When orthorhombic nickel germanide in Pnma (+1% uniaxial strain along [001]) is calculated with DFT (LDA), the average volume per atom is 12.7 Å3/atom. When unstrained NiGe (Pnma) is measured, the volume is 13.40 Å³/atom (diffraction).
We ran DFT-PBEsol on AgSbO2 in C2/c (on the lattice of NaSbO2) (remark: without LO-TO splitting) and found that its highest phonon wavenumber at q = 0 (without LO–TO splitting) is 555 cm-1.
We ran DFT-r2SCAN on 8H-ZnS in P63mc (+1.6% biaxial strain in the (11-20) plane) and found that its strain perpendicular to the (11-20) plane is -1.211 %.
When Rb2CdF2Cl2 in I4/mmm (at 4.5 GPa) is calculated with DD-RSH-CAM+SOC, the calculated direct gap Eg,dir is 8.191 eV.